First-principles data

Formula & Space group & System & Functional & Remark & Result & lab value \\
\hline
Ra4AsP3H4 & R3m, #160 & - & rMS-RPBEl & - & atomic volume 28.2 Å³ per atom & - \\
TaP & I41md & -2.4% uniaxial strain along [001] & vdW-DF2 & without LO-TO splitting & highest optical phonon frequency at Γ 390 cm-1 & unstrained TaP (I41md): highest zone-centre phonon 411 cm⁻¹ (single crystal, Raman at room temperature) \\
GaAl3As2PSb & Pm & -0.5% biaxial strain in the (001) plane & DFT (PBEsol) & - & wavenumber of the lowest-lying optical phonon at the Brillouin zone centre (negative if imaginary) 48.67 cm-1 & - \\
TiNbGaC & P63mc & - & DFT (r2SCAN) & - & electronic DOS in a window of about ±0.2 eV centered on the Fermi energy 0.288 states/eV per atom & - \\
PdAg3N (palladium silver nitride) & Pm-3m, #221 & - & DFT (PBEsol) & - & ΔEf 0.49 eV per atom & - \\
Ti3Cu2 intermetallic & I4/mmm, #139 & - & HSE03 & - & calculated Eg 0.00 eV & - \\
Pt2Rh3Au4 & Fmm2 & - & WC & doubtful & electronic DOS in a window of about ±0.4 eV centered on the Fermi energy 1.339 states/eV per atom & - \\
Mo4ZnSiC2 & P-6m2 & - & hybrid DFT (HSE06) & - & atomic volume 12.9 Å³ per atom & - \\
ZnScGaSe3Te & P1, #1 & - & DFT (PBEsol) & doubtful & hole effective mass (harmonic mean over directions) 0.857 m0 & - \\
ZrPd5As & P4/mmm & - & DFT (r2SCAN) & - & electronic DOS in a window of about ±0.2 eV centered on the Fermi energy 0.354 states/eV per atom & - \\
Rh3P3I5F & P31m & - & r2SCAN+D3(BJ) & doubtful; without LO-TO splitting & highest optical phonon frequency at Γ 486 cm-1 & - \\
CrB-type NbB & - & +1.5% biaxial strain in the (010) plane & hybrid DFT (HSE06) & - & electronic DOS in a window of about ±0.2 eV centered on the Fermi energy 0.201 states/eV per atom; average electron speed at the Fermi level 6.313 10⁵ m/s; E_strain 10.26 meV/atom; mean biaxial stress (tension positive) 9.468 GPa & - \\
CaZrPt2 & P4/mmm & - & DFT (PBEsol) & doubtful & electronic DOS in a window of about ±0.2 eV centered on the Fermi energy 0.562 states/eV per atom; average electron speed at the Fermi level 5.171 10⁵ m/s & - \\
ordered ZnS0.25Se0.5Te0.25 & P-4m2, #115 & - & DFT (r2SCAN) & - & atomic volume 23.3 Å³ per atom & - \\
Mn2CoGa intermetallic & F-43m, #216 & +2.4% biaxial strain in the (111) plane, other dimensions held & DFT (PBEsol) & doubtful & electronic DOS in a window of about ±0.2 eV centered on the Fermi energy 0.326 states/eV per atom; average electron speed at the Fermi level 1.685 10⁵ m/s; spin polarization near the Fermi level 78.33 %; largest local spin magnetic moment μ_spin 2.752 μB; E_strain 17.85 meV/atom; mean biaxial stress (tension positive) 9.805 GPa & - \\
HfZrTaN3 & C2/c & - & r2SCAN+rVV10 & - & electronic DOS in a window of about ±0.4 eV centered on the Fermi energy 0.340 states/eV per atom & - \\
ordered MoSn1.5Ge0.5 & Fmm2, #42 & on the lattice of Mo2Sn3Pb & DFT (r2SCAN) & - & wavenumber of the lowest-lying optical phonon at the Brillouin zone centre (negative if imaginary) 86.49 cm-1 & - \\
NbCu2 intermetallic & P6/mmm, #191 & - & HISS+SOC & - & calculated Eg 0.00 eV & - \\
TiAl2 intermetallic & P63/mmc, #194 & on the lattice of ScAl2 & vdW-DF-cx & doubtful: the average over energy may be far from the value at the Fermi level itself, and can even change the other way & electronic DOS in a window of about ±0.4 eV centered on the Fermi energy 0.594 states/eV per atom & - \\
SrZnO2 (strontium zinc oxide) & Pnma, #62 & at 8 GPa & DFT (r2SCAN) & - & atomic volume 12.8 Å³ per atom & SrZnO2 (Pnma) at ambient pressure: volume 13.90 Å³/atom (diffraction) \\
MnTe (manganese telluride) & Cmc21, #36 & -1.2% biaxial strain in the (100) plane & DFT (PBEsol) & - & unit-cell edge length a 4.441 angstrom; length of lattice vector b 7.284 angstrom; lattice parameter c 7.099 angstrom; ρ_calc 5.281 g/cm^3; average nearest-neighbor distance 2.646 angstrom; minimum distance from Te to its nearest neighbors 2.646 angstrom & unstrained MnTe (hexagonal, P63/mmc): density 6 g/cm³ (298 K) \\
Ac4N2Te3 & C2/m & - & DFT (r2SCAN) & - & ΔEf -1.81 eV per atom & - \\
Mg2Cd5Te7 (magnesium cadmium telluride) & Imm2, #44 & - & DFT (LDA) & doubtful: it includes the strain energy of another functional's geometry & ΔEf -0.49 eV per atom & - \\
Nb2PtNi intermetallic & P4/mmm, #123 & - & rSCAN & - & atomic volume 15.1 Å³ per atom & - \\
ordered MgLaAgSi1.5Ge0.5 & C2, #5 & - & DFT (LDA) & - & calculated Eg 0.00 eV & - \\
Ti4Si2CN & P-3m1, #164 & - & PET-OMat-S (machine-learned potential) & - & atomic volume 12.7 Å³ per atom & - \\
SrCo2O3 (strontium cobalt oxide) & Cmmm, #65 & - & DFT (PBEsol) & - & isotropic aggregate VS 2.868 km s⁻¹; Debye temperature from elastic constants 410.1 K & - \\
YB2C2 & I4/mcm, #140 & - & OFR2 & - & atomic volume 10.2 Å³ per atom & - \\
ordered TiIn0.5Al1.5 & Cmmm, #65 & - & DFT (LDA) & - & atomic volume 16.1 Å³ per atom & - \\
SrO2 (strontium oxide) & Pa-3, #205 & - & DFT (LDA) & - & calculated Eg 3.12 eV & - \\
PbGe5 & P-4m2 & - & hybrid DFT (HSE06) & - & atomic volume 25.7 Å³ per atom & - \\
GaB3Sb2As2 & Cm, #8 & - & SOGGA & - & wavenumber of the lowest-lying optical phonon at the Brillouin zone centre (negative if imaginary) 30.25 cm-1 & - \\